Calculated properties

We ran RPBE//rev-vdW-DF2 on the reaction Rh(EtCp)(cod)* → Rh(cyclo[CH2CH2CHCHCH2CHCHCH])(EtCp)* + H* on Rh(111) precovered with 1.3 (EtCp) per nm² (1.57 nm² cell, cod: 1,5-cyclooctadiene) (remark: any barrier to entering the layer is left out) and found that its TS energy vs. gas-phase reactant is 1.72 eV.

When Ru on the Ti site (Ru_Ti) in antiferrodistortive SrTiO3 (charge +2, spin 1, about C1 symmetry, nucleus: Ti with 6 O at 1.88 to 2.01 Å, 3.93 Å from the atom with the most spin) is calculated with DD-PBE0 on HSE06 geometries (remark: some of the distortion may be the host's own), the local spin population from Voronoi analysis is 0.001 electrons.

We ran rev-vdW-DF2 on Al(CH3)3 on O/Mo(110) at an O precoverage of 10.7 atoms/nm² (1.12 nm² cell) (remark: this method missed its lab check on clean surfaces; an adsorbed state may be short-lived; it may split as it lands; the layer has a lower arrangement that the search missed) and found that its Ead (negative = bound) is -1.64 eV.

We ran r2SCAN on interstitial Ar in CaF2 (Fm-3m) and found that its net atomic charge of Ar from Bader analysis, defect charge state 0 is 0.00 e.

We ran HSE06 on Ba on the Al site (Ba_Al) in YAl3N4 (Cm) (an ordered alloy, on the 2a site with 4 N neighbours at a mean 1.96 Å) (remark: the carriers may be the host's own; a charge may not be stable; a further charge may be stable; not checked against measurements) and found that its q_max (stable charge states) is 1 e.

When an O atom (bonded to 1 In and 2 Ga; 3.28 Å from the defect) at an O vacancy (charge 0; the missing O was bonded to 1 In and 2 Ga; nearest metals Ga at 1.6 Å, In at 1.7 Å, Ga at 2.8 Å, Ga at 3.2 Å and Ga at 3.6 Å) in amorphous In-Ga-Zn oxide (In:Ga:Zn = 2:3:1) is calculated with LAK on r2SCAN geometries (remark: such values missed their lab check; a learned potential made the glass; includes a lasting rearrangement of the glass), the ¹⁷O quadrupolar coupling constant C_Q is 5.26 MHz.

When randomly placed Cu vacancies in Cu2Al3 (P-3m1) (6.0 per 100 lattice sites, or 15% of the Cu sites) is calculated with LDA on PBEsol geometries, the N(EF) is 0.26 states/(eV atom).

When Ar trapped at a vacancy of Si in TiSi2 (Cmcm) (the lowest of the inequivalent Si sites, Ar next to 4 Ti and 8 Si) is calculated with r2SCAN, the partial charge on argon from Bader analysis is -0.23 e and the Ar Bader volume is 15.2 Å³.

We ran HSE06 on r2SCAN geometries on an O atom (bonded to 3 In; 2.62 Å from the defect) at interstitial H (charge -1; as H on metal; nearest metals Zn at 1.6 Å, In at 2.6 Å, Zn at 2.7 Å, Ga at 3.1 Å and Zn at 3.1 Å) in a-In–Ga–Zn–O with cation ratio In:Ga:Zn = 5:1:6 (remark: such values missed their lab check; a learned potential made the glass; usually not the lowest form at this charge; includes a lasting rearrangement of the glass) and found that its ¹⁷O quadrupolar coupling constant C_Q is 5.38 MHz.

When the reaction ZnEt* → Zn* + Et* (further dissociation; following ZnEt2 → ZnEt* + Et*; the grafted Zn is bonded to three Co of the surface) on Co(0001) clean surface (0.84 nm² cell) is calculated with r2SCAN+rVV10 (remark: not checked against measurements), the energy barrier is 0.96 eV and the reverse barrier is 0.72 eV.

We ran optB86b-vdW on monolayer GaSe-type AlTe on a polar monolayer of α-In2Se3 (1×1 on 1×1 cells, the polar layer strained to fit, the polar layer's dipole away from GaSe-type AlTe, which lies on its sixfold side) (remark: not checked against measurements; sensitive to the choice of valence shells) and found that its interlayer BE is 20.91 meV Å⁻² and its perpendicular distance between facing atomic planes of neighbouring layers is 3.090 Å.

We ran HSE06 on Al on the Si site next to Zr on the Si site (Al_Si–Zr_Si) in quartz (SiO2) (P3221) (net spin 1 μB at charge 0 and 0 μB at charge -1) (remark: the pair isn't bound at some charges; such values missed their lab check) and found that its spectral width of the emission at T = 0 K (e⁻ capture, initial q = 0) is 0.69 eV.

When the band of the bend of OH bonded to Ga (one mode per cell) at the reacting site before the step O-H* + Si2Cl6 → O-Si(SiCl3)Cl2* + HCl (SiCl3 = trichlorosilyl) on amorphous InGaZnO4 with a surface OH density of 6.9 nm⁻² (1.2 nm² cell) is calculated with PBEsol (remark: not checked against measurements; one small patch, and a learned potential made the glass), the IR band intensity per simulation cell (electric field along the surface normal) is 17 km/mol.

When Si(CH3)(N(CH3)2) on the (110) surface of tungsten is calculated with r2SCAN+rVV10//rev-vdW-DF2 (remark: the same calculation in rev-vdW-DF2 missed its lab check), the reaction energy of formation from gaseous CH4, SiH4, NH3 and H2 is -0.54 eV.

When ZrN (Fm-3m) (in biaxial tension in (110), equal strains in the plane, free along its normal) is calculated with r2SCAN (remark: past the first instability in r2SCAN), the dilatation (V − V0)/V0 at ε_biaxial = 22% is 35.5 %, the dilatation (V − V0)/V0 at ε_biaxial = 24% is 39.3 %, the dilatation (V − V0)/V0 at ε_biaxial = 26% is 43.2 %, the dilatation (V − V0)/V0 at ε_biaxial = 28% is 46.8 % and the dilatation (V − V0)/V0 at ε_biaxial = 30% is 50.0 %.

We ran r2SCAN on Be-substituted polar orthorhombic HfO2 with Be on 3.12% of cation sites and 1.56% of the O sites vacant to compensate it ((111) film at 0% biaxial strain, one quasi-random Hf31BeO63 cell, uniform polarization reversal through the tetragonal structure) (remark: not checked against measurements; the tetragonal structure is distorted) and found that its ΔEsw (switching barrier) is 56.9 meV per formula unit, its relative energy of the reversed state (initial state = 0, dopants not redistributed) is 6.0 meV per formula unit and its c-axis spontaneous polarization, half the polarization change on switching is 48.2 μC cm⁻².

When Ag on the Ga site (Ag_Ga) in CuAu-I ordered InGaAs2 (P-4m2) (In and Ga in alternate (001) planes (the real alloy is mostly random), charge 0, atom: Ga with 4 As at 2.42 to 2.49 Å, 4.3 Å from the defect) is calculated with HSE06 ΔSCF on r2SCAN geometries (remark: such values missed their lab check, which had only other elements; the ground state's spin is unsure; one k-point can split like atoms by about 0.3 eV; less sure, as charge may have moved towards the hole), the ΔEB(Ga 2p) relative to the perfect crystal is -0.19 eV.

When Mg on Ga's site next to S on As's site in zinc-blende GaAs (F-43m) (charge 0, atom: Mg with 1 S at 2.49 Å and 3 As at 2.55 Å, part of the defect) is calculated with HSE06 ΔSCF on r2SCAN geometries (remark: such values missed their lab check, which had only other elements; one k-point can split like atoms by about 0.3 eV; the frozen core may make Mg's shifts 10 to 20% too large), the Mg 2p XPS chemical shift vs. Mg on the Ga site (q = -1) is 0.80 eV.

When an ordered monolayer of the carboxylic acid C9H18O2 (R-COOH → RCOO* + ½ H2, R = octyl) on clean β-Mo2N(001) is calculated with optB88-vdW on rev-vdW-DF2 geometries (remark: not checked against measurements; r2SCAN+rVV10's magnetism here may be an artefact; the uncoated surface has a lower, rebuilt form; a small difference, which magnifies errors), the ΔE_rxn per additional molecule for a coverage change from 3.69 to 5.54 nm⁻² (exothermic if negative) is -3.7 eV.

We ran LDA on TiO2:Mg,Sb (rutile, 2 Mg_Ti + 4 Sb_Ti in 12 f.u.) (lowest arrangement found, stress-free, space group Pmmn, the ideal rutile cell's axes a ≤ b) (remark: not checked against measurements) and found that its unit cell parameter a is 4.599 Å, its lattice parameter b is 4.599 Å, its lattice parameter c is 3.023 Å, its volume per f.u. is 31.97 Å³ and its maximum deviation of the cell angles from 90° is 0.5 degrees.

When the aqueous cleavage of the Si-As bond of SiH2(OH)-AsH2 (a cluster model of arsenic-doped silicon) by acid hydrolysis with H3O⁺ (3 further explicit waters, etchant at 1 mol/L, associative path) is calculated with ωB97M-V/SMD//B3LYP-D4 (remark: this method missed its lab check; probably too high, as the hydronium must stay beside the bond), the Gibbs free energy of the reactant complex relative to the separated reactants at 25 °C is 32.4 kJ/mol, the Gibbs free energy of TS1 relative to the separated reactants (2 H transfers) at 25 °C is 87.9 kJ/mol, the G(INT1) − G(separated reactants) at 25 °C with the bond intact is 64.0 kJ/mol, the Gibbs free energy of the second intermediate (adduct) relative to the separated reactants at 25 °C is 35.2 kJ/mol and the free energy of the product complex with respect to the isolated reactants at 25 °C is -28.6 kJ/mol.

When the gas-phase ion-pair formation e⁻ + SeMePh → SeMe⁻ + Ph⁺ + e⁻ is calculated with B2GP-PLYP-D3(BJ)//ωB97X-D3(BJ) (remark: not checked against measurements), the thermochemical threshold Eth(0 K) is 9.69 eV.

We ran RPBE on a single Co adatom on Ta(110) with 0.25 ML W substituted into the top layer (remark: the same calculation in r2SCAN+rVV10 missed its lab check on metal adatoms; functionals disagree on its spin; the added element's arrangement is assumed) and found that its energy of adsorption from the free atom (negative for stable adsorption) is -4.421 eV.

We ran r2SCAN ΔSCF on HSE06 geometries on a Ge atom (bonded to 4 Ge at 2.43 to 2.48 Å; 3.3 Å from the defect's centre; 5.0 Å into the Ge from the interface) at interstitial H (charge +1; 7.3 Å into the Ge from the interface) in a stack of Ge(001)–GeO2 interface (remark: atoms' shifts narrowly missed their lab check; one small model of the interface) and found that its ΔBE (Ge 2p, same atom, with defect minus without) is 0.33 eV.

We ran r2SCAN on an O atom (bonded to 2 In and 2 Zn; 2.99 Å from the defect) at an O vacancy holding one H (charge +1; as H on metal; the missing O was bonded to 2 In and 2 Zn; nearest metals Zn at 1.9 Å, In at 2.1 Å, Zn at 2.6 Å, In at 3.0 Å and In at 3.6 Å) in amorphous In-Zn oxide (In:Zn = 1:1) (remark: such values missed their lab check; a learned potential made the glass) and found that its ¹⁷O quadrupolar coupling constant C_Q is 1.93 MHz and its quadrupolar asymmetry is 0.20.

We ran PBEsol on Mo2C (Pbcn) (ζ-Fe2N-type structure, axes a < c < b) and found that its unit-cell parameter a is 4.707 Å, its lattice parameter b is 6.009 Å and its lattice parameter c is 5.179 Å. In the lab, it shows a = 4.733, b = 6.029, c = 5.205 Å (orthorhombic beta phase, 300 K, Pbcn setting, powder XRD, on the paper's own axes).

We ran r2SCAN on a Sb substitutional next to a vacancy (Sb_C–V_C) in C (Fd-3m) (in the lowest form on its migration path) (remark: depends on the cell's size; this method missed its lab check) and found that its lowest principal value of the force dipole tensor at defect charge q = -1, Fermi level at the top of the valence band (positive when it dilates the crystal) is -3.2 eV, its intermediate principal double-force moment of the defect (elastic dipole, positive = expansive), charge -1, Fermi level at the top of the valence band is 47.8 eV and its largest eigenvalue of the defect force-dipole tensor at charge -1, with the Fermi level at the valence band edge (positive when the defect expands the lattice) is 47.8 eV.

When the aqueous conversion of [TaO(C6H8N3O2)(OH)2] (distorted octahedral, singlet, ligand bound by 1 amine N, 1 carboxyl O and 1 ring N, protonated at ring N) to [TaO(C6H8N3O2)(OH)2(H2O)] (octahedral, singlet, ligand bound by 1 amine N and 1 carboxyl O, protonated at ring N) (balanced by liquid water; ligand, in any protonation state: L-histidinate) is calculated with r2SCAN-D4/SMD//B3LYP-D4 with no outer waters (remark: not checked against measurements), the standard-state Gibbs free energy change (25 °C) is 12.5 kJ/mol.

We ran optB86b-vdW on a bilayer of SnSSe (S-Sn-Se from the bottom) on SnSSe (Se-Sn-S from the bottom) in AcB CbA stacking (sites lettered from the bottom, anions in capitals) (remark: not checked against measurements; sensitive to the choice of valence shells) and found that its perpendicular distance between facing atomic planes of neighbouring layers is 3.010 Å.

When a free-standing Hf0.5Zr0.5O2 slab (parent phase: monoclinic P21/c, orientation: (-111), cation layers: 6) (Hf and Zr in alternate planes, with 2 H2O taken up on each face, doped with 2 Gd for Hf and 1 O vacancy per 44 Å² cell, dopants in the second cation layer at the face with the higher vacuum level before doping) is calculated with LDA on r2SCAN+rVV10 geometries (remark: not checked against measurements; sensitive to the arrangement of H), the vacuum-level offset relative to its undoped value (high-E_vac face minus low-E_vac face, labelled prior to doping) is -0.44 eV.

When the ligand transfer F* + SiCl2(CH3)2 → Cl* + SiFCl(CH3)2, which hands Cl to the added Zn atom (originally bonded to 5 F) on ZnF2(110) with a single extra ZnF2 formula unit (1.65 nm² cell) is calculated with transition-state theory on HSE06-D3(BJ)//r2SCAN+rVV10 (remark: r2SCAN+rVV10 missed its lab check on barriers; the products lie above the transition state), the base-10 logarithm of the forward rate constant in s⁻¹ at 150 °C, with the adsorbed state as the initial state is 8.7, the base-10 logarithm of the forward rate constant in s⁻¹ at 250 °C, with the adsorbed state as the initial state is 9.3 and the base-10 logarithm of the forward rate constant in s⁻¹ at 350 °C, with the adsorbed state as the initial state is 9.6.

We ran HISS on a Si vacancy defect near the (001) Si/Al2O3 interface (8.6 Å into the Si from interface 1, the upper (001) face of Si against Al2O3, at a site bonded to 4 Si) (remark: one site in one model; one charge is only metastable; a nearby site is lower; a lower state of another sort isn't counted; the same calculation in HSE06 missed its lab check) and found that its energy of the +2/+1 charge transition level above the valence-band maximum of silicon is -0.18 eV.